First-principles data

ordered Ge<sub>0.25</sub>Si<sub>0.75</sub> [P-6m2], -0.75% biaxial strain in the (11-20) plane / DFT (PBEsol) (remark: without LO-TO splitting) / highest Γ-point phonon frequency: 498 1/cm; vs lab value: Ge0.25Si0.75 (diamond-type random alloy, Fd-3m): highest zone-centre phonon = 502 cm⁻¹ (film, 300 K, Raman scattering)
AgWO3 [Pm-3m] / DFT (PBEsol) (remark: without LO-TO splitting) / highest Γ-point phonon frequency: 640 1/cm